[LDA (VWN)] L12 MnNi3 (space group Pm-3m), +2% uniaxial strain along [110]: density of states within about 0.2 eV of the Fermi energy = 1.287 states/eV per atom, average band velocity magnitude at E_F = 2.161 10⁵ m/s, near-E_F spin polarization = 14.19 %, largest local spin magnetic moment μ_spin = 2.988 Bohr magnetons [experiment: unstrained MnNi3 (Pm-3m): ordered moment = 3.2 μB (for Mn, ordered alloy)]
[r²SCAN+D4] ordered In0.25Ga0.75Te0.5Se0.5 (space group #160), -1% equibiaxial strain in (0001): ΔE vs. the undeformed cell = 1.738 meV/atom, average in-plane stress (tensile positive) = -0.989 GPa
[MN15-L] SnSrSe2 (space group #8): CBM effective mass = 0.23 m₀
[HSE06] NiRu3 (space group C2/m): lowest zone-centre optic mode frequency (negative when imaginary) = 101.0 cm-1
[r2SCAN] Na3H2F (space group Immm): directional harmonic mean hole mass ⟨1/m_h*⟩⁻¹ = 1.732 m₀
[optB88-vdW] Ti3TaCN (space group #8): density of states within about 0.2 eV of the Fermi energy = 0.755 states/eV per atom
[HSE06] Zn2PtBaSi (space group #107): B_0 = 72 GPa
[SCAN+rVV10] AlGeP (space group #156): directional harmonic mean hole mass ⟨1/m_h*⟩⁻¹ = 0.174 m₀
[RS-DDH] AlP (aluminum monophosphide) (space group #136), biaxially strained by +3% in the (100) plane, cell otherwise fixed: computed smallest valence-to-conduction band gap at the same k-point = 2.456 eV [experiment: unstrained AlP (cubic, F-43m): smallest direct gap = 3.6 eV (4.2 K, at Γ point)]
[WC] SnCdCu2Te2S2 (space group #42) (remark: doubtful: it includes the strain energy of another functional's geometry): ΔH_f = -0.3 eV/atom
[PET-MAD-S 1.6+D3(BJ) (machine-learned potential)] ordered InTe0.25Se0.5S0.25 (space group #8), -4.5% equibiaxial strain in (100): lowest zone-centre optic mode frequency (negative when imaginary) = 35.75 cm-1
[r²SCAN0] chalcopyrite CGSe (space group #122), under an applied pressure of 0.5 GPa: computed bandgap energy = 2.3 eV [experiment: CuGaSe2 (I-42d) at ambient pressure: band gap = 1.69 eV (295 K, E0(A) transition)]